First-principles data

Compound; Space group; System; Method; Remark; Result; experimental value
TlInSeI6; I-4; -; PET-MAD-S 1.6 (machine-learned potential); without LO-TO splitting; highest zone-center phonon 181 cm⁻¹; -
CdHgZn3Se5; R3m; -; DFT (PBEsol); -; "lowest optical phonon at the zone centre (negative if imaginary) 21.88 cm⁻¹; lattice thermal conductivity across the c axis at 300 K 2.717 W/(m K)"; -
MgHgS₂; R-3m; at 2 GPa; DD-RSH-CAM; -; calculated band gap 2.79 eV; -
zinc telluride (ZnTe); F-43m; +4.5% shear strain between [001] and [110]; DFT (PBEsol); without LO-TO splitting; highest zone-center phonon 184 cm⁻¹; unstrained ZnTe (zinc blende, F-43m): highest zone-centre phonon = 177 cm⁻¹ (single crystal, 300 K, off-resonance Raman)
LaRu₂SiAs; I4mm; at 2 GPa; r2SCAN meta-GGA; -; volume 17.9 Å³ per atom; -
Ta₃AlC; Cmcm; on the lattice of Ta3GaC; HSE03; -; calculated band gap 0.00 eV; -
MgZr2Rh; P4mm; at 3 GPa; HISS; -; lowest optical phonon at the zone centre (negative if imaginary) 135.1 cm⁻¹; -
CaZrHf2O7; C2; -1% biaxial strain in the (001) plane; r²SCAN+rVV10; -; "energy relative to the unstrained cell 1.820 meV/atom; mean in-plane stress, positive in tension -1.954 GPa"; -
Pd₂AgSn; P4/mmm; on the lattice of Au2AgSn; HSE06 hybrid DFT; -; density of states within about 0.2 eV of the Fermi level 0.297 states/eV per atom; -
MgCdSSe; P3m1; at 1.5 GPa; DFT (PBEsol); -; calculated smallest direct gap 1.705 eV; -
AlInSi₂S₆; Cm; +2.4% uniaxial strain along [100], other dimensions held; MACE-MPA-0+D3(BJ) (machine-learned potential); without LO-TO splitting; highest zone-center phonon 502 cm⁻¹; -
In₂AlGaP₂Sb₂; Cm; -; r2SCAN meta-GGA; -; calculated smallest direct gap 0.690 eV; -